Simulation summary

We ran DFT (PBEsol) on Pt1 S1 Si1 (Pca21) and found that its effective mass of electrons is 0.28 m_0.
Experiment gives unstrained Au1 Li2 Sb1 (F-43m) a volume of 16.71 Å³/atom (diffraction). We ran DFT (PBEsol) on Au1 Li2 Sb1 (F-43m) (-0.75% strain applied along the [110] axis) and found that its cell volume per atom is 17.2 Å³ per atom.
We ran WC on HfAuCuIn (F-43m) (remark: doubtful: it includes the strain energy of another functional's geometry) and found that its formation energy is -0.31 eV per atom.
We ran DFT (PBEsol) on Co8Cu (I4/mmm) and found that its formation energy is 0.06 eV per atom.
We ran r2SCAN meta-GGA on Al1 As2 Ga2 P1 (Imm2) and found that its calculated lowest direct band-gap energy E_dir is 1.825 eV.
We ran DFT (PBEsol) on Ag1 In1 Sn1 Te4 (I-4) and found that its hole effective mass (harmonic mean over directions) is 0.111 m_0.
When InGeP (P3m1) is calculated with DFT-LDA, the density of states N(E) averaged over approximately EF ± 0.2 eV is 0.314 states/eV per atom and the mean Fermi speed is 9.600 10⁵ m/s.
We ran DFT (PBEsol) on Cu1 Mn2 S4 Sn1 (I-42m) and found that its density ρ is 4.278 g cm⁻³, its average nearest-neighbor distance is 2.324 Å, its length of lattice vector a is 5.429 Å, its lattice constant c is 11.07 Å and its average distance from the Cu site to its 4 nearest neighbors is 2.275 Å.
When Ga1 S4 V2 (I41/amd) (+1% strain applied along the [110] axis) is calculated with DFT (PBEsol), the density of states N(E) averaged over approximately EF ± 0.4 eV is 0.622 states/eV per atom, the highest spin moment of any atom is 1.805 μ_B, the E_strain is 0.546 meV atom⁻¹ and the uniaxial tensile stress (negative in compression) is 0.761 GPa.
When Ag2 Bi1 In5 Ni2 (P3m1) (+1.5% equibiaxial strain in (0001)) is calculated with r2SCAN+rVV10, the cell volume per atom is 20.9 Å³ per atom.
When CdPb2SnS4 (C2/m) (on the lattice of MgPb2SnS4) is calculated with DFT (PBEsol), the incompressibility is 70 GPa.
We ran DFT-LDA on Cs1 I6 Mn1 Sc1 (P312) (+3% equibiaxial strain in (0001)) and found that its total magnetic moment per atom is 0.56 Bohr magnetons per atom.